DFT results

According to r²SCAN+rVV10, Se1 Te1 Zr1 (space group P21/m, #11) has a bulk elastic modulus of 28 GPa.

At the r2SCAN level, Cu1 Ge3 La2 Ni4 (space group P4mm, #99) shows a bulk elastic modulus of 109 GPa.

At the r²SCAN+rVV10 level, Cu5 Sn2 Te7 (space group C2, #5) shows a bulk elastic modulus of 57 GPa.

According to r2SCAN, PbPtTe (space group P213) has a bulk elastic modulus of 91 GPa.

At the r²SCAN+rVV10 level, A15 Mo3Os (space group Pm-3n) shows a bulk elastic modulus of 312 GPa.

According to r2SCAN, ordered Sr0.5Ca0.5S (space group P4/mmm, #123) has a bulk elastic modulus of 56 GPa.

According to r2SCAN, Ca1 Pd2 Sc1 (space group P4/mmm, #123) has a bulk elastic modulus of 79 GPa.

At the r2SCAN level, Al1 Cd1 Sb1 Te1 (space group R3m, #160) shows a bulk elastic modulus of 47 GPa.

According to r²SCAN+rVV10, As1 Ca1 K1 (space group P4/nmm, #129) has a bulk elastic modulus of 25 GPa.

According to r²SCAN+U, CaV4O8 (space group Cm) has a bulk elastic modulus of 65 GPa.

At the r2SCAN level, Co1 Nb4 O32 Sr23 (space group Cm, #8) shows a bulk elastic modulus of 86 GPa.

At the PBEsol level, Ti3VC4 (space group Cmmm) shows a bulk elastic modulus of 284 GPa.

According to PBEsol, Ca1 O4 Ti2 (space group Cmcm, #63) has a bulk elastic modulus of 198 GPa.

At the r2SCAN level, La1 Pd6 Si4 (space group P-6m2, #187) shows a bulk elastic modulus of 165 GPa.

According to r2SCAN, Cd1 Mg2 S3 (space group Cmc21, #36) has a bulk elastic modulus of 60 GPa.

According to r2SCAN, Li3Cu7P4 (space group C2/m) has a bulk elastic modulus of 92 GPa.

At the r²SCAN+U level, As2 Mg1 O6 (space group P-31m, #162) shows a bulk elastic modulus of 152 GPa.

At the r2SCAN level, ordered Hf0.5Zr0.5 (space group P4/mmm, #123) (spin-paired calculation) shows a bulk elastic modulus of 97 GPa.

At the r²SCAN+rVV10 level, Ge3 Ta5 (space group I4/mcm, #140) shows a bulk elastic modulus of 220 GPa.

At the r²SCAN+rVV10 level, hexagonal BiPO4 (space group P3121) shows a bulk elastic modulus of 69 GPa. In experiments on BiPO4 (monazite-type monoclinic (phase II), P21/c), the bulk modulus is 101 GPa (300 K, high-pressure powder XRD).

According to r2SCAN, HoPdIn (space group P-62m) has a bulk elastic modulus of 99 GPa.

According to r2SCAN, S2 Te1 Zn3 (space group Cmc21, #36) has a bulk elastic modulus of 67 GPa.

According to r2SCAN, Ga2 Nb5 Sb1 (space group I4/mcm, #140) has a bulk elastic modulus of 179 GPa.

According to r²SCAN+rVV10, As2 Hg1 (space group P-3m1, #164) has a bulk elastic modulus of 27 GPa.